Computed values

1. Cu4Tl2KRbTe4 (C2/m, no. 12): PBEsol formation energy per atom -0.32 eV atom⁻¹
2. AsCl2Br (P1): rVV10 (remark: doubtful: it relaxed to a cell whose proportions differ from the given one's by over 8%) electron effective mass 0.46 mₑ
3. AuAg2Rb3Cl6 (C2/m, no. 12): PBEsol crystal density 2.925 g/cm^3, mean nearest-neighbour distance 2.525 Å, unit-cell parameter a 8.856 Å, b-axis length 15.25 Å, c 7.940 Å, angle between the a and c axes of the conventional cell 111.0 deg
4. PtZnAs (F-43m, no. 216): SCAN density of states within about 0.2 eV of the Fermi energy 0.362 states/eV per atom, average Fermi velocity 8.138 10⁵ m/s
5. MgHfCu2 (P4/mmm): PBEsol density of states within about 0.2 eV of the Fermi energy 0.656 states/eV per atom, average Fermi velocity 4.487 10⁵ m/s, Hill shear modulus 36.04 GPa, Young's modulus E in the Hill approximation 95.26 GPa, second-order elastic constant C11 101.3 GPa, second-order elastic constant C12 79.45 GPa
6. CuY2Mg (Cmmm, no. 65): r2SCAN unit-cell parameter a 4.956 Å, b-axis length 4.966 Å, c 7.938 Å, crystal density 4.516 g/cm^3, mean nearest-neighbour distance 3.086 Å, average distance between Cu and its 8 nearest neighbours 2.989 Å
7. Au2AgY (P4/mmm, no. 123): HSE06 volume per atom 20.6 A^3/atom
8. HgCa2F6 (Immm, no. 71), +2.4% isotropic strain within the (001) plane: LDA volume per atom 13.3 A^3/atom
9. LiBa4AuC2O10 (I-42m): MACE-MPA-0 (machine-learned potential) volume per atom 15.1 A^3/atom
10. beta-gallium telluride, applied [11-20]–[1-100] shear of +5.4%: rVV10 (remark: without LO-TO splitting) maximum zone-center phonon frequency (no LO-TO splitting) 265 1/cm; vs lab value: GaTe (P63/mmc): highest zone-centre phonon = 287.3 cm⁻¹ (film, 9 nm, Raman)
11. Cu4Ti3 (I4/mmm, no. 139), +2% isotropic strain within the (001) plane: MS-B86bl density of states within about 0.2 eV of the Fermi energy 0.420 states/eV per atom, spin polarization around the Fermi energy -3.81 %, maximum spin magnetic moment on a single atom 0.330 Bohr magnetons; vs lab value: unstrained Cu4Ti3 (I4/mmm): ordered moment = 0.17 μB (single crystal, for Ti, 5 K, single-crystal neutron diffraction)
12. Ti2CO (P-3m1, no. 164): HSE06 (remark: doubtful: it includes the strain energy of another functional's geometry) formation energy per atom -1.73 eV atom⁻¹